Calculated properties

CeBiTe [P4/nmm, No. 129] (constrained to the LaBiTe lattice) was studied in DFT-PBEsol, where its DOS within ~0.2 eV of EF equals 3.367 states/eV per atom, its spin polarization around the Fermi energy equals 88.99 % and its largest local magnetic moment (spin contribution) equals 0.804 μ_B.

Within hybrid DFT (HSE06), ScBiIn₂O₆ [P6̄m2, No. 187] (constrained to the YBiIn₂O₆ lattice) is found to have a theoretical energy gap of 2.17 eV.

MnAu4Cd3 [I4/mmm] was studied in WC, where its DOS within ~0.2 eV of EF equals 0.276 states/eV per atom, its spin polarization around the Fermi energy equals -4.86 % and its largest local magnetic moment (spin contribution) equals 3.979 μ_B.

Within r²SCAN+D3(BJ), HfSnPtSe₆ [R3, No. 146] is found to have a hole eff. mass (directional harmonic avg.) of 0.560 m₀.

Within EAM (force field), Ti₂FeCo₂ [Immm, No. 71] (+2% uniaxial deformation along [001], cell otherwise fixed) is found to have a strain energy of 3.848 meV per atom and a tension-positive uniaxial stress of 4.287 GPa.

CrTa4NbC6 [P2/m] was studied in hybrid DFT (HSE06), where its total magnetic moment per atom equals 0.21 μ_B/atom.

Within DFT (r2SCAN), TiFeSi₂ [Fm3̄m, No. 225] is found to have a ΔHf of -0.09 eV atom⁻¹.

Experimentally, VPt3 (phase not stated) has an ordered moment of 1 μB (for V, 1.7 K, atomically ordered). VPt3 [Pm-3m] was studied in vdW-DF-cx, where its DOS within ~0.2 eV of EF equals 1.092 states/eV per atom, its mean Fermi velocity ⟨vF⟩ equals 2.468 10⁵ m/s, its spin polarization around the Fermi energy equals 73.80 % and its largest local magnetic moment (spin contribution) equals 1.387 μ_B.

NbSn3SSe7 [P3m1] was studied in rVV10, where its lowest ω_opt(Γ) (< 0 if imaginary) equals 16.49 cm-1.

In the lab, unstrained AgHgPS4 (Pc) shows a band gap of 2.63 eV (optical band gap). AgHgPS4 [I-4] (on the lattice of NaHgPS4) was studied in WC, where its theoretical energy gap equals 0.90 eV.

Pd8InSn2 [C2/m] was studied in DFT-PBEsol, where its ΘD (elastic) equals 249.9 K.

C₂₀H₈S₂ [P2₁/c, No. 14] was studied in r²SCAN+D3(BJ), where its CBM effective mass equals 7.57 m₀.

Within PET-OMAD-S (machine-learned potential), Y₂Cu₄Sb₅ [I4/mmm, No. 139] is found to have a second-order elastic constant C44 of 17.26 GPa, a Hill-averaged Poisson ratio of 0.361, a vL (polycrystal) of 3.834 km s⁻¹, an aggregate shear-wave velocity VS of 1.789 km s⁻¹ and a ΘD (elastic) of 218.3 K.

Cu₄GeSb₃ [Pm3̄m, No. 221] was studied in hybrid DFT (HSE06), where its theoretical energy gap equals 0.00 eV.

Within DFT (LDA), Co₄PtNi [P6̄m2, No. 187] (remark: doubtful: it includes the strain energy of another functional's geometry) is found to have a ΔHf of 0.08 eV atom⁻¹.

Experimentally, BaIn2O4 (monoclinic, P21/c) has a band gap of 2.8 eV (powder, diffuse reflectance). BaIn₂O₄ [P2₁/m, No. 11] was studied in hybrid DFT (HSE06), where its theoretical energy gap equals 3.69 eV.

Within DFT (r2SCAN), HfZr₆In [Cmmm, No. 65] (P4/mmm atomic arrangement) is found to have a lattice constant a of 6.329 Å, a unit-cell edge length b of 6.331 Å, a lattice parameter c of 9.128 Å, a density of 7.634 g/cc and a mean nearest-neighbour distance of 3.165 Å.

Within MACE-MPA-0 (machine-learned potential), In₆GaAs₂Sb₅ [R3m, No. 160] is found to have a second-order elastic constant C44 of 15.46 GPa, a Hill-averaged Poisson ratio of 0.314, a Vickers hardness (empirical model) of 2.787 GPa, a vL (polycrystal) of 3.557 km s⁻¹, an aggregate shear-wave velocity VS of 1.852 km s⁻¹ and a ΘD (elastic) of 191.5 K.

CsCl-type CoSi (+1.6% uniaxial deformation along [001], cell otherwise fixed) was studied in N12, where its total magnetic moment per atom equals 0.25 μ_B/atom.

Measurements on unstrained In6S7 (P21/m) find a volume of 22.86 Å³/atom (diffraction). Within DFT (r2SCAN), In6S7 [P21/m] (-0.75% biaxial strain in the (010) plane) is found to have a V/N of 23.2 Å3/atom.

Within r²SCAN+SOC, Sc₆Ru₃Pt₂ [Immm, No. 71] is found to have a V/N of 17.9 Å3/atom.

Within DFT (LDA), AlB4NP4 [R3m] is found to have a DOS within ~0.2 eV of EF of 0.191 states/eV per atom.

Within rSCAN, LuFeNSe [P4/mmm, No. 123] (remark: not the ground state; doubtful: the run may have ended in a false, metastable or unconverged electronic or spin state) is found to have a DOS within ~0.2 eV of EF of 0.723 states/eV per atom, a mean Fermi velocity ⟨vF⟩ of 2.434 10⁵ m/s and a spin polarization around the Fermi energy of -75.71 %.

Within hybrid DFT (HSE06), Zr4SnC2Se [P-6m2] (-2.25% biaxial strain in the (0001) plane, other dimensions held) is found to have a theoretical energy gap of 0.00 eV.

MoTaS₄ [P6̄m2, No. 187] (ε_[0001] = -1.5%, uniaxial) was studied in DFT (LDA), where its V/N equals 17.2 Å3/atom.

Within rVV10, FeTeBr [R3m] (remark: not the ground state) is found to have a density of 5.937 g/cc, a mean nearest-neighbour distance of 2.580 Å, a lattice constant a of 3.696 Å, a lattice parameter c of 18.68 Å and a mean distance between the iron site and the 6 closest atoms of 2.587 Å.

LiIn₅S₄Se₄ [P4̄2m, No. 111] was studied in SevenNet-0 (machine-learned potential), where its second-order elastic constant C44 equals 14.03 GPa, its Hill-averaged Poisson ratio equals 0.265, its vL (polycrystal) equals 2.998 km s⁻¹, its aggregate shear-wave velocity VS equals 1.694 km s⁻¹ and its ΘD (elastic) equals 184.8 K.

Within DFT-PBEsol, BaSrScTiO₆ [F4̄3m, No. 216] is found to have a DOS within ~0.2 eV of EF of 0.611 states/eV per atom, an arithmetic mean of the Voigt and Reuss shear moduli of 84.50 GPa, a Hill Young's modulus EH of 214.2 GPa, a second-order elastic constant C11 of 292.1 GPa, a second-order elastic constant C12 of 84.51 GPa and a second-order elastic constant C44 of 73.62 GPa.

Within DFT-PBEsol, Co3PdNi4 [C2/m] (at 10 GPa) is found to have a total magnetic moment per atom of 0.98 μ_B/atom.

Within rev-vdW-DF2, VOBr₃ [Aem2, No. 39] (remark: doubtful) is found to have a density of 3.291 g/cc.

Within PET-MAD-S 1.6 (machine-learned potential), W₄ReMo₃Sn₄ [Amm2, No. 38] (-0.75% (100) biaxial strain) is found to have a V/N of 18.5 Å3/atom.

Ru₆Al₄SiGe [C2/m, No. 12] (ε_[100] = -0.5%, uniaxial) was studied in DFT-PBEsol, where its theoretical energy gap equals 0.00 eV.